First-principles data

Compound & Symmetry & System & Theory & Remark & Result & measured \\
\hline
ZnSnN2 & R3m & started as Cm & r2SCAN+rVV10 & - & theoretical bandgap 0.00 eV & - \\
Ti$_{3}$Si$_{4}$C$_{7}$ & R3m, no. 160 & (0001) biaxial strain, ε = +0.8% & SevenNet-l3i5+D3(BJ) (machine-learned potential) & - & volume per atom 11.4 A^3/atom & - \\
Zr2CuAu3 & P4mm & - & vdW-DF & doubtful: it includes the strain energy of another functional's geometry & formation energy per atom -0.43 eV per atom & - \\
AgInMnTe$_{2}$ (silver indium manganese telluride) & I-4m2, no. 119 & - & GGA-PBEsol & - & volume per atom 26.1 A^3/atom & - \\
InBiS$_{2}$ (indium bismuth sulfide) & R-3m, no. 166 & +2.4% (0001) biaxial strain, out-of-plane dimension fixed & LDA (VWN) & - & electronic DOS in a window of about ±0.2 eV centered on the Fermi energy 0.157 states/eV per atom; average v$_{F}$ 10.31 10⁵ m/s & - \\
Nb3MoRu2 & P4/mmm & +1.5% uniaxial strain along [001], other dimensions held & r2SCAN meta-GGA & - & E$_{strain}$ 3.806 meV/atom; stress along the uniaxial loading direction (positive for tension) 5.700 GPa & - \\
S1 Se1 Sn3 Te1 & C2/m & C2 ordering, 57% unlike pairs & PET-OMAD-S (machine-learned potential) & - & polycrystalline transverse sound velocity 1.938 km s⁻¹; θ$_{D}$^el 215.0 K & - \\
α-MoO$_{3}$ & Pnma, no. 62 & (010) biaxial strain, ε = +0.8% & r2SCAN+rVV10 & - & volume per atom 12.5 A^3/atom & unstrained MoO3 (Pnma): volume 12.69 Å³/atom (diffraction) \\
Pt$_{6}$GaSn intermetallic & Fm-3m, no. 225 & - & DFT-LDA & - & electronic DOS in a window of about ±0.2 eV centered on the Fermi energy 0.503 states/eV per atom & - \\
Na$_{2}$MgIBr$_{3}$ & Immm, no. 71 & at p = 1.5 GPa & HSE06 hybrid DFT & - & volume per atom 30.7 A^3/atom & - \\
NiGaO3 & P63/mmc & - & SCAN & doubtful: it includes the strain energy of another functional's geometry & formation energy per atom -1.53 eV per atom & - \\
C$_{6}$H$_{4}$BClF$_{3}$PO$_{2}$ & C2/c, no. 15 & - & r2SCAN+D3(BJ)-ATM & - & formation energy per atom -0.78 eV per atom & - \\